Calculated properties

## orthorhombic HfO₈SiZr₂ [Amm2]
DFT (PBEsol) results
electron effective mass: 0.78 electron masses

## Na2SnPbI6 [P4/mmm]
DFT (PBEsol) results
volume: 47 Å³ per atom

## tetragonal C₂CrTa [P4/mmm]
MACE-MPA-0 (machine-learned potential) results
elastic constant C44: 127.5 GPa
Poisson's ratio (Hill average): 0.277
longitudinal speed of sound in a polycrystal: 6.805 km/s
transverse speed of sound in a polycrystal: 3.783 km/s
elastic Debye temperature: 581.9 K

## rock-salt SrTe [Fm-3m]
PBE+D3 results
remark: without LO-TO splitting
highest zone-center phonon: 120 cm⁻¹

## rutile O₂Sn [P4₂/mnm], +0.75% biaxial strain parallel to (110)
DFT (PBEsol) results
lowest optical phonon at the zone centre (negative if imaginary): 112.2 cm⁻¹

## rhombohedral LuO₃Y [R3̄c]
SevenNet-0 (machine-learned potential) results
formation energy: -3.5 eV per atom

## trigonal Cd₃SeTe₂ [P3m1], +1% axial strain in the [11̄00] direction
TPSS results
electron effective mass: 0.06 electron masses

## orthorhombic Ag₃Cu₃Sn₂ [Amm2]
DFT-LDA results
remark: doubtful: it includes the strain energy of another functional's geometry
formation energy: 0.0 eV per atom

## 4H-CGe, +2% biaxial strain parallel to (0001)
SCAN results
hole mass (harmonic mean over directions): 0.365 m_e
energy relative to the unstrained cell: 13.71 meV/atom
mean in-plane stress, positive in tension: 9.426 GPa

## TiAsCl [P3m1], +1% biaxial strain in the (0001) plane
optB88-vdW results
energy relative to the unstrained cell: 1.570 meV/atom
mean in-plane stress, positive in tension: 1.127 GPa

## monoclinic ordered MoSe₀.₂₅Te₁.₇₅ [Pm]
GLLB-SC results
remark: doubtful
hole mass (harmonic mean over directions): 2.192 m_e

## orthorhombic Li₂NbO₆V [Amm2]
r²SCAN0 results
calculated band gap: 4.9 eV

## VSe2, sheet
PW91 results
work function: 4.9 eV

## rhombohedral ordered Hf₀.₂Zr₀.₈Se₂ [R3̄m]
DFT (PBE) results
remark: doubtful
density of states within about 0.4 eV of the Fermi level: 0.346 states/eV per atom

## hexagonal GaN [P6₃/mmc], under 1.5 GPa pressure
rev-vdW-DF2 results
volume: 15 Å³ per atom
experimental value: GaN (P63mc) at ambient pressure: volume 11.52 Å³/atom (diffraction)

## monoclinic Al₂GaN₃ [Cm], -1.5% biaxial strain parallel to (010)
DFT-LDA results
hole mass (harmonic mean over directions): 0.650 m_e